Calculated properties

Calculations on NiTa₂S₅ (Cmcm) with HSE06 in a strained film (on r²SCAN+rVV10's cells) yield a HSE06 band gap change under 1% in-plane tensile strain of 264 meV. Calculations on LaHfCo₆B₄ (Pmmm) with PBEsol+DMFT at 600 K with a fixed double counting, paramagnetic yield a DMFT bandgap Eg in the PM phase of 0.0 eV, a DFT+DMFT mass enhancement factor of 1.3, a Sommerfeld parameter γ per f.u. in dynamical mean-field theory (DMFT) of 18.9 mJ/(mol K²), a max. local √⟨m_z²⟩ (DMFT) of 1.43 μB and a largest long-lived local moment along one axis in paramagnetic DMFT of 0.2 μB. With DFT (r2SCAN), we obtain for LiCaBi (P4/nmm) an E_f of -0.9 eV/atom. Calculations on ZrNH (F-43m) with diffusion Monte Carlo on cohesion (with LDA's fixed nodes) yield a DMC cohesive energy of 5.75 eV/atom. Calculations on MgGaBO₄ (I-4) (compare: elements) with DFT-PBE yield a DFT-PBE atomic volume of 10.89 Å^3/atom and a GGA-PBE formation energy E_form of -2.315 eV/atom. With DFT-PBE, we obtain for Ce₃Si (Pm-3m) a ρ of 7.73 g/cm^3, a decomposition energy ΔEd (compound minus competing phases) of 20 meV per atom, a cohesive energy Ec of 4.77 eV/atom and a Fermi-level density of states of 2.79 per eV per atom. Calculations on LiPdCuAu (P4/nmm) with DFT (r2SCAN) yield an atomic volume of 14 Å^3/atom. With r²SCAN+rVV10, we obtain for Li₂WO₄·H₂O (Pna2₁) an E_f of -2.0 eV/atom. Calculations on Fe₅Sn (F-43m) with DFT (r2SCAN) yield a ρ of 8.27 g/cm^3, a decomposition energy ΔEd (compound minus competing phases) of 139 meV per atom, a cohesive energy Ec of 4.29 eV/atom and a Fermi-level density of states of 0.50 per eV per atom. Calculations on hollandite-type MnO₂ with hybrid DFT (HSE06) yield an atomic volume of 11 Å^3/atom. Measurements on it find a volume of 11.43 Å³/atom (diffraction). Calculations on CaEu₂Te₃ (P6₃22) with DFT (r2SCAN) yield an E_f of -1.9 eV/atom. With anisotropic Eliashberg theory in PBEsol, we obtain for ThCr2Si2-type BaRh₂As₂ a superconducting transition temperature from anisotropic Eliashberg theory of 1.0 K. With HSE06+D3, we obtain for CaPb₃Cl₈ (R-3m) a theoretical minimum direct band gap of 4.08 eV, a ρ of 4.50 g/cm^3 and a decomposition energy ΔEd (compound minus competing phases) of 78 meV per atom. Calculations on Sr₂Ge (Fm-3m) with DFT-PBE yield a ρ of 3.63 g/cm^3 and a cohesive energy Ec of 2.83 eV/atom. Calculations on LiCrVO4 (Imma) with DFT (r2SCAN) yield a theoretical minimum direct band gap of 0.62 eV. Calculations on MnTcBr₄Cl₂ (C2) with r²SCAN+U yield a site magnetic moment (max.) of 4.46 μB, a spontaneous magnetization of 0.00 T and a ferromagnetic stabilization energy relative to the lowest competing magnetic order of -13 meV per magnetic atom. Calculations on Fe8Ga3Al (Immm) with DFT (r2SCAN) yield a theoretical band gap Eg of 0.0 eV. Calculations on LuYIr₈B₈ (P-4m2) with DFT (r2SCAN) yield a net spin moment of 0.0 Bohr magnetons per atom. With DFT (r2SCAN), we obtain for BaCd2P2 (P-3m1) a bulk elastic modulus of 56 GPa. With DFT (r2SCAN), we obtain for TaNiPt (P2₁/m) a net spin moment of 0.0 Bohr magnetons per atom. Calculations on ArNiF₄ (P-1) with r²SCAN+rVV10 yield an E_f of -1.3 eV/atom. Calculations on LiBeCl₃ (C2) with DFT (r2SCAN) yield a net spin moment of 0.0 Bohr magnetons per atom. Calculations on Tl₄InO₂Br₃ (P-4m2) with hybrid DFT (HSE06) yield a theoretical minimum direct band gap of 1.77 eV. With DFT (r2SCAN), we obtain for Ta₂CrRh (Fm-3m) an E_f of -0.2 eV/atom. With r²SCAN+U, we obtain for CoTi2O4 (C2/m) a site magnetic moment (max.) of 2.46 μB, a spontaneous magnetization of 0.15 T and a ferromagnetic stabilization energy relative to the lowest competing magnetic order of -47 meV per magnetic atom. Calculations on Th₂N₂S (P-3m1) with an optimally tuned hybrid with spin-orbit coupling yield a theoretical band gap Eg of 2.3 eV. With DFT-PBE, we obtain for CaPtSi₃ (I4mm) a ρ of 5.93 g/cm^3, a decomposition energy ΔEd (compound minus competing phases) of -24 meV per atom, a cohesive energy Ec of 4.87 eV/atom and a Fermi-level density of states of 0.30 per eV per atom. With DFT (r2SCAN), we obtain for Co₉Ga₈Ge₂ (R-3m) an E_f of -0.1 eV/atom. With r²SCAN+rVV10, we obtain for Li₃WO₃F₃ (P2₁/m) a modulus of elasticity in shear of 39 GPa and a Young's modulus E of 97 GPa. With a study of an altermagnet's splitting in HSE06 (with r²SCAN+U's k-mesh correction), we obtain for Mn₂O(PO₄) (C2/c) (remark: from a coarse k-mesh) an average altermagnetic spin splitting (HSE06) of 0.068 eV. Calculations on Ba₂YTaO₆ (Fm-3m) with DFT (r2SCAN) yield an atomic volume of 15 Å^3/atom. With DFT (r2SCAN), we obtain for CeOCl (P4/nmm) a ρ of 5.57 g/cm^3, a decomposition energy ΔEd (compound minus competing phases) of -192 meV per atom and a cohesive energy Ec of 6.13 eV/atom. As measured, CeOCl (P4/nmm) has a density of 5.5 g/cm³ (tetragonal).